First-principles data

compound & symmetry & case & theory & ΔE$_f$ [eV/atom] & observed \\
\hline
YOF & Pnma, no. 62 & - & r2SCAN & -4.20 & YOF (R-3m): formation enthalpy = -1235 kJ/mol (powder, 298 K, oxide melt drop solution calorimetry) \\
Mo$_{0.75}$Ru$_{0.25}$S$_2$ & R3m, no. 160 & random solid solution & r²SCAN+rVV10 & -0.78 & - \\